We ran LDA (VWN) on a 2D sheet of S2Si (space group P4_2/nmc) (3-layer) and found that its computed band gap E_g is 1.42 eV.
When SnGeSi2O8 (space group P3) is calculated with rSCAN, the computed band gap E_g is 3.60 eV.
When Al4HgNi (space group R-3m) is calculated with PBEsol, the computed band gap E_g is 0.00 eV.
When LaO14ScSi4Y2 (space group C2) is calculated with PBE0, the computed band gap E_g is 7.40 eV.
When the (11-20) facet of WZ AlAs (4.0 Å slab) is calculated with HSE06, the computed band gap E_g is 2.74 eV. In experiments on bulk AlAs (F-43m), the band gap is 2.17 eV (indirect, approximate).
When the (010) surface of monoclinic ZrO2 (space group P21/c) (10.4 Å film) is calculated with PBE, the computed band gap E_g is 1.96 eV. Measurements on bulk ZrO2 (P21/c) find a band gap of 5.5 eV.
When the (100) facet of MgO3Zn2 (space group C2/m) (4.5 Å slab) is calculated with LDA, the computed band gap E_g is 0.00 eV. When MgO3Zn2 (alloy, P63mc) is measured, the band gap is 3.99 eV (film, optical transmission).
When Al2Mg5 (space group C2/m) is calculated with LDA, the computed band gap E_g is 0.00 eV.
We ran PBEsol on C4TaTi3 (space group C2/m) and found that its computed band gap E_g is 0.00 eV.
When Pd is calculated with AM05, the computed band gap E_g is 0.00 eV. In the lab, it shows a band gap of 0 eV (a metal, no gap).
When AlGa2N3 (space group P3m1) is calculated with HSEsol, the computed band gap E_g is 3.57 eV. In experiments on AlGa2N3 (alloy, P63mc), the band gap is 4.09 eV (film, photoluminescence peak).
We ran HSEsol on SnSi2 (space group I41/amd) and found that its computed band gap E_g is 0.62 eV.
When the (10-10) surface of wurtzite MgO (space group P63mc) (8.6 Å film) is calculated with TPSS, the computed band gap E_g is 2.96 eV. As measured, bulk MgO (Fm-3m) has a band gap of 7.77 eV (reflectance).
When As2Ga2In3P3 (space group Cm) is calculated with HSE06@PBE, the computed band gap E_g is 0.81 eV.
When the (11-20) surface of CdScInO4 (space group R3m) (7.0 Å film) is calculated with HSE06+D3(BJ), the computed band gap E_g is 2.86 eV.
We ran HSE06@PBE on reidite (O4SiZr) and found that its computed band gap E_g is 6.35 eV. In experiments on O4SiZr (amorphous), the band gap is 6.0 eV.
We ran HSE06@PBE on a film, in (110) orientation, of CdTe2Zn (t ≈ 9 Å, outermost Te atoms replaced with S) and found that its computed band gap E_g is 1.80 eV.
We ran PBEsol on the (110) facet of GaP (3.8 Å slab) and found that its computed band gap E_g is 1.76 eV. When bulk GaP (zinc blende, F-43m) is measured, the band gap is 2.34 eV (10 K).
When CoFe5Ni4 (space group P2/m) is calculated with PBEsol, the computed band gap E_g is 0.00 eV.
We ran HSE06@PBE on a 2D sheet of S3SeZr2 and found that its computed band gap E_g is 1.77 eV.
When NbGe2 (space group P6222) is calculated with rSCAN, the computed band gap E_g is 0.00 eV. When it is measured, the band gap is 0 eV (CrSi2 type, metallic, no gap).
When CdSSeZn (space group Pmc2_1) is calculated with GLLB-SC, the computed band gap E_g is 2.03 eV. When Cd0.5Zn0.5S0.5Se0.5 (wurtzite, P63mc) is measured, the band gap is 2.43 eV (film, 300 K, optical transmission).
We ran PBE on BCoFe (space group Pbcm) and found that its computed band gap E_g is 0.00 eV.
When the (10-10) surface of wurtzite ZnO (space group P63mc) (8.5 Å film) is calculated with r2SCANh+D4, the computed band gap E_g is 2.25 eV. In the lab, bulk ZnO (P63mc) shows a band gap of 3.4 eV (298 K).